PtIr3 [Pm-3m]
functional: PBEsol
ν_VRH: 0.275
polycrystalline longitudinal sound velocity: 5.244 km/s
transverse wave speed cT in a polycrystalline solid: 2.924 km/s
Debye temperature from elastic wave velocities: 399.4 K

Sr2ZrTiO6 [I4/m], at 6 GPa
functional: rigid-ion Morse (force field)
volume: 12.7 A^3/atom

Hf2CN [Pmmn], -0.8% biaxial strain in the (100) plane
functional: optB88-vdW
electronic DOS in a window of about ±0.2 eV centered on the Fermi energy: 0.189 states/eV per atom
energy relative to the unstrained structure: 2.828 meV/atom
mean biaxial stress (tension positive): -4.783 GPa

In5P4As [I-4m2], -0.75% biaxial strain in the (001) plane
functional: PBE
remark: doubtful: the gap is so narrow that the bands may be inverted
hole effective mass (harmonic mean over directions): 0.055 m₀

wurtzite SiGe [P63mc], +2.4% biaxial strain in the (11-20) plane
functional: LDA
lowest zone-centre optic mode frequency (negative when imaginary): 73.11 cm⁻¹

V5HfCN5 [P3m1], -2.4% biaxial strain in the (0001) plane
functional: r2SCAN
electronic DOS in a window of about ±0.4 eV centered on the Fermi energy: 0.561 states/eV per atom
energy relative to the unstrained structure: 17.34 meV/atom
mean biaxial stress (tension positive): -13.16 GPa

rock-salt AgCl [Fm-3m], +3% biaxial strain in the (110) plane
functional: PBE
lowest zone-centre optic mode frequency (negative when imaginary): 53.51 cm⁻¹
average ε∞: 4.904
polarization-averaged long-wavelength refractive index: 2.215
measured: unstrained AgCl (NaCl type, Fm-3m): electronic permittivity = 4.04; unstrained AgCl (cubic, Fm-3m): refractive index = 2.0224 (at 1000 nm)

A15 Mo3Ga [Pm-3n], +2.4% biaxial strain in the (110) plane
functional: PBEsol
volume: 15.3 A^3/atom
measured: unstrained Mo3Ga (Pm-3n): volume = 15.06 Å³/atom (40 K, diffraction)